a (110)-oriented cubic scandium nitride surface (8.0 Å thick film) was studied in GGA-PBE, where its mean nearest-neighbour distance equals 2.165 Å, its slab thickness d between the centres of the outermost atoms equals 6.212 Å and its shortest nearest-neighbor distance equals 2.134 Å.
Within DFT-LDA, CdInGaSe4 (I-4) is found to have an average electron effective mass of 0.10 m_0.
Within GGA-PBE, a (100)-oriented ZrCs2PAs surface (Immm) (10.4 Å thick film) is found to have a DOS within ~0.2 eV of EF of 0.868 states/eV per atom.
Within GGA-PBE, Sn4PbSe5 (I4/mmm) is found to have a calculated E_gap (HOMO-LUMO) of 0.035 eV.
Within GGA-PBEsol, sodium orthothioborate (C2/c) is found to have a volume per atom of 20.3 Å^3/atom. In experiments on it, the volume is 20.90 Å³/atom (diffraction).
a (110)-oriented SiGe surface (Imm2) (H-capped slab of thickness 3.4 Å) was studied in r²SCAN, where its conduction band minimum below the vacuum level equals 3.00 eV.
W2TaHf2C5 (C2/m) was studied in r2SCAN+rVV10 (remark: doubtful: it includes the strain energy of another functional's geometry), where its E_f equals -0.58 eV per atom.
Within DFT-LDA, Zn incorporated on the B sublattice in AlBSb2 (R3m) (site fraction 1/7) is found to have an energy of substitution of -1.76 eV.
Neutral interstitial Cu in SnAlCuO4 (Imma) (calculated in a cell of 28 atoms) was studied in HSE, where its total spin magnetic moment of the cell equals 1 Bohr magnetons and its max. atomic spin moment ms equals 0.403 Bohr magnetons.
Within GGA-PBE, an ultrathin sheet of YLaGeI2 (R3m) (thickness of 2 layers) (remark: doubtful) is found to have an ionization energy of 4.46 eV.
Within DFT-LDA, Sb incorporated on the Si sublattice (next to 2 Co and 2 Ni) in Ni2CoSi6 (Immm) (site fraction 1/24) (remark: doubtful: it includes the strain energy of another functional's geometry) is found to have an energy of substitution of 2.25 eV.
A neutral Si monovacancy (site 2 of 4) in Ti3LaSi4 (Pm) (calculated in a cell of 32 atoms) was studied in DFT-LDA, where its DOS within ~0.4 eV of EF equals 0.672 states/eV per atom.
Within GGA-PBE, Co4Fe (Immm) is found to have a net magnetic moment μ of 1.83 μ_B/atom. In the lab, Fe0.2Co0.8 (alloy) shows a saturation moment per atom of 1.95 μB.
Within rigid-ion Morse (force field), Ti2GeO6 (C2) (remark: doubtful) is found to have a Hill shear modulus of 18.61 GPa, a VRH Young's modulus of 52.48 GPa, a maximum phonon frequency at Γ (simulation cell) of 1006 cm^-1, an energy relative to the composition-weighted average of GeO2 and TiO2 in their P3221 forms of 1.006 meV per atom, a Poisson's ratio (Voigt–Reuss–Hill average) of 0.410 and a longitudinal sound speed in the polycrystalline material of 6.795 km s⁻¹.
Within r²SCAN, a (311)-oriented nickel surface (Fm-3m) (9.4 Å thick film) is found to have a calculated band-gap energy of 0.00 eV. In the lab, bulk Ni (Fm-3m) shows a band gap of 0 eV (a metal, no gap).
a (100)-oriented β-gallium(III) oxide surface (C2/m) (17.9 Å thick film) was studied in DFT-LDA, where its conduction band minimum below the vacuum level equals 5.24 eV. In the lab, it shows an electron affinity of 4 eV (single crystal, (100) face, photoemission spectroscopy).
Within GGA-PBE, a sheet of Ge4SeS3 is found to have a maximum phonon frequency at Γ (simulation cell) of 321.0 cm^-1 and an enthalpy of mixing from the two-dimensional end members GeSe and GeS of the same structure type of 4.707 meV per atom.
Within r2SCAN+SOC, a (100)-oriented MnP-type iridium monosilicide surface (16.7 Å thick film) is found to have a workfunction of 5.07 eV. In experiments on IrSi (Pnma), the work function is 5.08 eV (photoemission in UHV).
Within r²SCAN, a (100)-oriented In2Sc3N5 surface (C2/m) (9.2 Å thick film) is found to have a workfunction of 5.21 eV.
Within PBE+D3(BJ), a neutral Hf monovacancy (site 3 of 3) in Hf3SSe5 (P3m1) (calculated in a cell of 63 atoms) is found to have an average outward displacement of the defect's nearest neighbors of -0.043 Å and a maximum host-atom displacement of 0.070 Å.
Pd incorporated on the Cu sublattice in stannite SnCdCu2Te4 (site fraction 1/8) was studied in GGA-PBE (remark: doubtful), where its total spin magnetic moment of the cell equals 0.000 Bohr magnetons and its max. atomic spin moment ms equals 0.000 Bohr magnetons.
The (100) surface of In2BAs3 (Imm2) (9.8 Å film) was studied in PW91, where its ionization energy equals 4.80 eV.
Within MACE-MPA-0 (machine-learned potential), a neutral Sb-on-Te antisite in SbTe2 (P-3m1) (27-atom cell, Te-rich) (remark: doubtful: it relaxed to a cell whose proportions differ from the given one's by over 8%) is found to have a defect formation energy of 0.64 eV.
Within GGA-PBE, a neutral Al-on-P antisite (site 2 of 2) in Al4PAs3 (Cm) (32-atom cell) (remark: doubtful: the moment doesn't fit the electron count, so bands are partly filled on this k-mesh) is found to have a total spin magnetic moment of the cell of 1.327 Bohr magnetons and a max. atomic spin moment ms of 0.104 Bohr magnetons.